Computed values

Formula; Symmetry; Case; Functional; Theoretical minimum direct energy gap [eV]; experimental value
ordered In0.5Ga0.5Se; P63mc; atomically thin sheet, 3 monolayers; LDA; 0.691; -
zinc-blende BP; -; -; WC; 3.440; BP (F-43m): smallest direct gap 4.25 eV (film, photo- and electroreflectance)
wurtzite SiGe; P63mc; (11-20) surface, 9.9 Å film, hydrogen-capped; PBE0@PBE; 3.016; -
6H-PbI2; -; atomically thin sheet, 2 monolayers; HSE06@PBE; 3.105; PbI2 (R-3m): band gap 2.98 eV (film, 1 layer, scanning tunnelling spectroscopy)
AlN(110); Fm-3m; d_slab = 5.7 Å; PBE0@PBE; 2.751; AlN (F-43m): smallest direct gap 5.93 eV (film, spectroscopic ellipsometry)
Bi3SbTe6; Pm; atomically thin sheet, 2 monolayers; PBEsol+D3(BJ); 0.494; -
Ta2O5(010); Pmmn; d_slab = 19.7 Å; revTPSS; 2.064; bulk Ta2O5 (Amm2): band gap 4.0 eV (powder, diffuse reflectance)
GeSi2N4; P21/m; -; optB88-vdW; 3.812; -